DFT results

According to r²SCAN, the (210) face of BaO<sub>3</sub>Ta (Pm-3m) has a surface energy σ of 1.21 J/m^2.
According to r²SCAN, the (118) face of As<sub>2</sub>BaPd<sub>2</sub> (I4/mmm) has a work function φ of 3.47 eV.
According to r²SCAN, AuInMg (P-62m) has an E<sub>form</sub> of -0.42 eV per atom.
At the a learned potential, on slabs that it relaxed and DFT didn't level, CuOSY (R-3m) shows a weighted surface energy ⟨γ⟩ from the Wulff construction (slabs optimised with an ML potential, not with DFT) of 0.71 J/m^2, a Wulff area fraction of the main facet family from slabs relaxed with a machine-learning potential but not with DFT of 72 %, a flatness of the equilibrium crystal shape from slabs relaxed with a machine-learning potential rather than DFT of 1.23, an elongation of the equilibrium crystal shape from slabs relaxed with a machine-learned potential rather than DFT of 1 and an equilibrium morphology sphericity (slabs optimised by ML potential, not by DFT) of 0.84.
According to r²SCAN, Lu<sub>3</sub>Pd (Pnma) has a volumetric mass density of 10.33 g/cc, a decomposition energy (negative if stable) of 10 meV/atom, a cohesive energy of the solid of 4.76 eV per atom and a N(E<sub>F</sub>) of 0.96 per eV per atom.
At the VASP (PBEsol) level, GaSb, doped with 10^19.82 cm⁻³ Zn, grown at 450 °C with anion share 0.7 and 10^−1 bar of hydrogen, annealed at 450 °C shows a log₁₀ of the hole density in cm⁻³ of 19.82, a common logarithm of the compensating charge per cubic centimetre of 12.95 and a μ − μ<sub>sat</sub> of -0.424 eV.
At the r2SCAN+rVV10 level, Bi<sub>2</sub>Pt (P31m) shows a cell volume per atom of 26.0 Å3/atom. Experiment gives Bi2Pt (Pa-3) a volume of 25.09 Å³/atom (diffraction).
At the r²SCAN level, NdCuOSe (P4/nmm) shows a modulus of elasticity in shear of 34 GPa and an E-modulus of 91 GPa.
According to our DFT code (r2SCAN), TiN on a 1.9 nm/0.7 nm HfO<sub>2</sub>/SiO<sub>2</sub> gate dielectric (3 O-plane N, 4 contact-plane Al) has a Vth of -0.192 V, a sheet carrier concentration in the channel of 14.2 10¹²/cm² and an effective metal work function of 4.01 eV.
At the r²SCAN level, H<sub>2</sub>HgNiPr (P6<sub>3</sub>/mmc) shows an E<sub>form</sub> of -0.44 eV per atom.
At the r2SCAN+rVV10, averaged at 300 K level, BCuPbS<sub>3</sub> (P2<sub>1</sub>3) shows an average effective mass of holes of 2.49 m0.
According to r2SCAN+rVV10, F<sub>9</sub>H<sub>7</sub>K<sub>2</sub> (P1) has an E<sub>form</sub> of -2.05 eV per atom.
At the VASP (PBEsol with hybrid band edges) level, Na-doped CuI (10^15.1 cm⁻³) grown at 200 °C with an anion share of 1 shows a log₁₀ of the hole density in cm⁻³ of 19.03, an acceptor level above the valence band maximum of 0.150 eV, a common logarithm of the compensating charge per cubic centimetre of 16.09 and a μ − μ<sub>sat</sub> of -0.0549 eV.
According to r2SCAN+rVV10, CTlZr<sub>2</sub> MAX phase has a cell volume per atom of 18.4 Å3/atom.
At the r²SCAN level, Ca<sub>2</sub>IO<sub>4</sub>P (P2<sub>1</sub>/c) shows a self-trapping energy E<sub>ST</sub> of a hole of 0.54 eV and a self-trapped hole level depth of 1.77 eV.
According to the study of adsorption in HSE06+D4 (starting from r2SCAN's structures), the (010) face of CaCd<sub>2</sub>O<sub>6</sub>Te (Pc) has a H* adsorption energy ΔE<sub>ads</sub> (hybrid DFT, HSE06+D4) of -1.75 eV.